AuLiO2 in No. 15 by WC → calculated maximum gap around the Fermi energy 1.238 eV, calculated energy separation between the highest filled and lowest empty states 1.238 eV
CO6Si2 in No. 5, N atom occupying an O lattice site (NO) (site 1 of 3), N doping level: 16.7% by HSE06@PBE → calculated maximum gap around the Fermi energy 4.447 eV, calculated energy separation between the highest filled and lowest empty states 2.560 eV, net spin magnetisation per cell 1 μ_B, max. atomic spin moment ms 0.288 μ_B
AlAs2Ga in No. 8 by HSE → calculated maximum gap around the Fermi energy 1.715 eV, calculated energy separation between the highest filled and lowest empty states 1.715 eV
MgS2Se2Zn3 in No. 156, neutral S vacancy (VS) (next to 3 Mg and 1 Zn), calculated in a cell of 32 atoms by GGA-PBEsol → calculated maximum gap around the Fermi energy 1.385 eV, calculated energy separation between the highest filled and lowest empty states 1.385 eV
AlGaZnO4 in R3m, N substituting for O (next to 3 Ga), 25% N by HSE → calculated maximum gap around the Fermi energy 1.466 eV, calculated energy separation between the highest filled and lowest empty states 1.027 eV, net spin magnetisation per cell 1 μ_B, max. atomic spin moment ms 0.572 μ_B
Hf2O8TiZr in No. 6 by RPBE → calculated maximum gap around the Fermi energy 3.060 eV, calculated energy separation between the highest filled and lowest empty states 3.060 eV
GeSi7C8 in P3m1, Ga substituting for Si (site 6 of 7), 4.76% Ga by GGA-PBE → calculated maximum gap around the Fermi energy 1.708 eV, calculated energy separation between the highest filled and lowest empty states 0.000 eV
GeO8Sn3 in No. 10, neutral Sn-on-Ge antisite (SnGe), calculated in a cell of 48 atoms by GGA-PBE → calculated maximum gap around the Fermi energy 1.147 eV, calculated energy separation between the highest filled and lowest empty states 1.147 eV
CdMg2O4Zn in No. 38, Al atom occupying a Zn lattice site (AlZn), sublattice concentration 1/4 by GGA-PBEsol → calculated maximum gap around the Fermi energy 1.326 eV, calculated energy separation between the highest filled and lowest empty states 0.000 eV
LaNb2O8Y in No. 5 by r2SCAN+D3(BJ) → calculated maximum gap around the Fermi energy 4.158 eV, calculated energy separation between the highest filled and lowest empty states 4.158 eV
BiCl2CuS in No. 63 by PBEsol+D3 → calculated maximum gap around the Fermi energy 0.508 eV, calculated energy separation between the highest filled and lowest empty states 0.508 eV [experiment: band gap = 1.44 eV (polycrystal, optical transmission)]
KS in No. 189 by PBE0 → calculated maximum gap around the Fermi energy 3.334 eV, calculated energy separation between the highest filled and lowest empty states 3.334 eV
lonsdaleite (C) in P63/mmc, Ga substituting for C, 1 in 72 by r2SCAN+D3(BJ) (remark: doubtful: the moment doesn't fit the electron count, so bands are partly filled on this k-mesh) → calculated maximum gap around the Fermi energy 2.813 eV, calculated energy separation between the highest filled and lowest empty states 0.000 eV [experiment: undoped C (diamond, Fd-3m): band gap = 5.5 eV (298 K)]
Al3BN4 in Cmc21, Fe substituting for Al (site 2 of 2), 1 in 18 by B3LYP → calculated maximum gap around the Fermi energy 3.280 eV, calculated energy separation between the highest filled and lowest empty states 3.280 eV, net spin magnetisation per cell 5 μ_B, max. atomic spin moment ms 3.549 μ_B
Ge2HfO8Zr in No. 5, neutral Ge vacancy (VGe) (site 2 of 2), calculated in a cell of 24 atoms by GGA-PBE → calculated maximum gap around the Fermi energy 3.044 eV, calculated energy separation between the highest filled and lowest empty states 0.566 eV
K2Ag2SeTe in P4mm, neutral Ag interstitial, 24-atom cell by GGA-PBEsol → calculated maximum gap around the Fermi energy 0.665 eV, calculated energy separation between the highest filled and lowest empty states 0.000 eV
NNaO3 in No. 15, P atom occupying a N lattice site (PN), sublattice concentration 1/6 by GGA-PBEsol → calculated maximum gap around the Fermi energy 2.981 eV, calculated energy separation between the highest filled and lowest empty states 2.981 eV
BiS2Sb3Te4 in No. 8, Se atom occupying a S lattice site (SeS) (next to 3 Bi), sublattice concentration 1/6 by HSE → calculated maximum gap around the Fermi energy 0.667 eV, calculated energy separation between the highest filled and lowest empty states 0.667 eV
CNNaO in No. 160, Mg atom occupying a Na lattice site (MgNa), Mg doping level: 25% by GGA-PBEsol → calculated maximum gap around the Fermi energy 3.504 eV, calculated energy separation between the highest filled and lowest empty states 0.000 eV
BC2N in No. 17, P atom occupying a N lattice site (PN), biaxial ε∥ = -0.8% on (010), doping level 1/8 by GGA-PBEsol → calculated maximum gap around the Fermi energy 1.294 eV, calculated energy separation between the highest filled and lowest empty states 1.294 eV [experiment: undoped BC2N (phase not stated): band gap = 2.0 eV]
Cd8S7Se in Cmmm by HSE → calculated maximum gap around the Fermi energy 0.874 eV, calculated energy separation between the highest filled and lowest empty states 0.874 eV
MgO in Fm-3m by HSEsol → calculated maximum gap around the Fermi energy 6.382 eV, calculated energy separation between the highest filled and lowest empty states 6.382 eV [experiment: band gap = 7.8 eV (direct)]
InGa5PAs5 in Cm by HSE → calculated maximum gap around the Fermi energy 1.071 eV, calculated energy separation between the highest filled and lowest empty states 1.071 eV
MoS2Te2W in No. 156, Cr atom occupying a W lattice site (CrW), sublattice concentration 1/4 by HSE (remark: doubtful) → calculated maximum gap around the Fermi energy 0.914 eV, calculated energy separation between the highest filled and lowest empty states 0.914 eV
AsI2Sr2Tl in No. 187, Cd atom occupying a Tl lattice site (CdTl), 1 in every 4, with +0.75% equibiaxial strain parallel to (0001) in the ordered crystal's frame by HSE → calculated maximum gap around the Fermi energy 0.940 eV, calculated energy separation between the highest filled and lowest empty states 0.000 eV
NaS2 in No. 122, Se atom occupying a S lattice site (SeS) (4-fold site), sublattice concentration 1/16 by HSE06@PBE → calculated maximum gap around the Fermi energy 2.938 eV, calculated energy separation between the highest filled and lowest empty states 2.938 eV
SeTeZn2 in No. 156, at a (0001) biaxial strain of +3% by HSE06@PBE → calculated maximum gap around the Fermi energy 1.309 eV, calculated energy separation between the highest filled and lowest empty states 1.309 eV [experiment: unstrained ZnSe0.5Te0.5 (alloy, F-43m): band gap = 2.12 eV]
Mg2O3Zn in No. 164, neutral O vacancy (VO) (next to 3 Mg and 3 Zn), calculated in a cell of 24 atoms by WC → calculated maximum gap around the Fermi energy 2.010 eV, calculated energy separation between the highest filled and lowest empty states 2.010 eV
C7Ge in No. 215 by HSE06@PBE → calculated maximum gap around the Fermi energy 3.481 eV, calculated energy separation between the highest filled and lowest empty states 3.481 eV
CCaN2 in No. 166, neutral interstitial Cu (Cu_i), calculated in a cell of 52 atoms by r2SCAN+rVV10 → calculated maximum gap around the Fermi energy 1.952 eV, calculated energy separation between the highest filled and lowest empty states 0.465 eV
GeN4Si2 in No. 6, Sb atom occupying a Ge lattice site (SbGe) (site 2 of 2), sublattice concentration 1/4 by PBE0@PBE → calculated maximum gap around the Fermi energy 2.044 eV, calculated energy separation between the highest filled and lowest empty states 1.939 eV, net spin magnetisation per cell 1 μ_B, max. atomic spin moment ms 0.165 μ_B
coesite (SiO2) in C2/c, Al substituting for Si (site 1 of 2), 1 in 8 by B3LYP → calculated maximum gap around the Fermi energy 6.592 eV, calculated energy separation between the highest filled and lowest empty states 0.000 eV, net spin magnetisation per cell 1 μ_B, max. atomic spin moment ms 0.220 μ_B [experiment: undoped SiO2 (hexagonal, P3121): band gap = 8.9 eV (direct)]